1. ordered Sn<sub>0.5</sub>Si<sub>0.5</sub>O<sub>2</sub> (space group Cmmm, no. 65), -1% biaxial strain in the (001) plane: HSE06@PBE calculated E<sub>g</sub> (direct) 4.220 eV
2. ordered Mg<sub>0.75</sub>Zn<sub>0.25</sub>O (space group Imm2, no. 44): r2SCAN+D3(BJ) calculated E<sub>g</sub> (direct) 3.299 eV
3. orthorhombic SiP2 (space group Pbam), +4.5% shear strain between [010] and [001]: HSE06@PBE calculated E<sub>g</sub> (direct) 1.837 eV [measured: unstrained SiP2 (Pbam): optical gap = 1.89 eV (300 K, optical absorption)]
4. ordered W<sub>0.5</sub>Mo<sub>0.5</sub>Te<sub>2</sub> (space group P-6m2, no. 187): GW (G₀W₀@PBEsol) calculated E<sub>g</sub> (direct) 1.222 eV
5. wurtzite GaN (space group P6<sub>3</sub>mc, no. 186), +0.8% biaxial strain in the (11-20) plane: PBE0@PBE calculated E<sub>g</sub> (direct) 3.699 eV [measured: unstrained GaN (2H, P63mc): band gap = 3.4 eV]
6. CsYCdSe<sub>3</sub> (space group Cmcm, no. 63), +1.2% shear strain between [010] and [001]: DFT (PBE) calculated E<sub>g</sub> (direct) 2.201 eV [measured: CsYCdSe3 (Cmcm): optical gap = 2.54 eV (for light along the 11.1 Å axis, at an unstated temperature, by optical absorption, on a single crystal)]
7. WMoSe<sub>2</sub>Te<sub>2</sub> (space group P3m1, no. 156), -0.5% biaxial strain in the (0001) plane: hybrid DFT (HSE06) calculated E<sub>g</sub> (direct) 1.770 eV
8. LaLuO3 (space group P3m1), -0.75% biaxial strain in the (0001) plane: GW (G₀W₀@PBE) (remark: doubtful: the result may have an error that comes from the set-up or the analysis) calculated E<sub>g</sub> (direct) 5.125 eV [measured: LaLuO3 (Pnma): optical gap = 5.6 eV (at an unstated temperature, on a single crystal)]
9. YPb2TaO6 (space group Amm2): PW91 calculated E<sub>g</sub> (direct) 2.954 eV
10. sphalerite (ZnS): B3LYP calculated E<sub>g</sub> (direct) 3.752 eV [measured: band gap = 3.54 eV (zincblende, 300 K, direct)]
11. ordered Ga<sub>0.75</sub>Al<sub>0.25</sub>N (space group P3m1, no. 156): GW (G₀W₀@PBE) calculated E<sub>g</sub> (direct) 3.597 eV [measured: Ga0.75Al0.25N (alloy, P63mc): band gap = 3.95 eV (film, 106 nm, 300 K, spectroscopic ellipsometry)]
12. YScAl<sub>4</sub>N<sub>6</sub> (space group Cm, no. 8), on the lattice of YScGa4N6: PBEsol0 calculated E<sub>g</sub> (direct) 4.681 eV